TlUVO6 [P2_1/c, No. 14] by r²SCAN → total (electronic + ionic) dielectric constant 18
Na2BiSbO6 [R3, No. 146] by r²SCAN → ΔHf -1.5 eV atom⁻¹
K(NH3)2NH2 [C222_1, No. 20] by r2SCAN+D3 → V/N 9 Å³/atom
KMnSb [P4/nmm, No. 129] by r²SCAN → calculated electronic band gap 1.3 eV
Li5Bi6 [Immm, No. 71] by PBE → V/N 25 Å³/atom
CsCu2I3 [Cmcm, No. 63] by r2SCAN+rVV10 → density 5.19 g/cm³, cohesive energy per atom 2.96 eV atom⁻¹; vs experiment: density = 5.01 g/cm³ (single crystal)
NaAu(SO4)2 [P2_1/c, No. 14] by HSE06, on the structure from r2SCAN, of the electrons alone, at long wavelengths → refractive index n (HSE06) 1.705, optical birefringence from the HSE06 hybrid functional 0.381
KAlGeO4 [I-4, No. 82] by r²SCAN → magnetization M 0.0 μ_B/atom
yttrium platinum bismuthide [F-43m, No. 216] by r2SCAN+rVV10 → magnetization M 0.0 μ_B/atom
potassium thioantimonate [I-43m, No. 217] by DD-RSH-CAM with spin-orbit coupling → calculated energy by which the lowest direct gap exceeds the band gap with the DD-RSH-CAM functional 0.18 eV
Nb6AlSn [Pm-3, No. 200] by r²SCAN → V/N 18 Å³/atom
Sc6RhTe2 [P-62m, No. 189] by r²SCAN → V/N 22 Å³/atom; vs experiment: volume = 22.00 Å³/atom (diffraction)
Zn(NH2)Cl [I212121] by r2SCAN+rVV10 → ΔHf -0.8 eV atom⁻¹
TlGeI2Br [Pc, No. 7] by HSE06 → calculated electronic band gap 1.4 eV
HfPtSi [F-43m, No. 216] by GW (G₀W₀@r2SCAN) → calculated electronic band gap 1.6 eV
Ho2VO4(PO4) [I-4m2] by r²SCAN → modulus of rigidity (G) 61 GPa, E 161 GPa
Dy3Sc2S6 [C2/m, No. 12] by r²SCAN → modulus of rigidity (G) 53 GPa, E 132 GPa
KFeZnAs2 [I-4m2] by r²SCAN → average electron effective mass 1.24 m_e
CaNiSn [Pnma, No. 62] by r²SCAN → magnetization M 0.0 μ_B/atom
Rb2NaLu3F12 [P21/m] by r²SCAN → calculated electronic band gap 5.9 eV
LiBe3GaS5 [P1, No. 1] by r²SCAN → total (electronic + ionic) dielectric constant 8
CsLuF4 [Cmcm, No. 63] by r2SCAN, of the electrons alone, at long wavelengths → optical index n 1.440, Δn 0.008
Li2B2Se5 [Cmcm, No. 63] by r²SCAN → ΔHf -0.6 eV atom⁻¹
CsBiCl2F2 [Cmcm] by r2SCAN+rVV10 → lowest optical phonon frequency at Γ -26 cm⁻¹, highest zone-centre vibrational frequency including the LO shift 560 cm⁻¹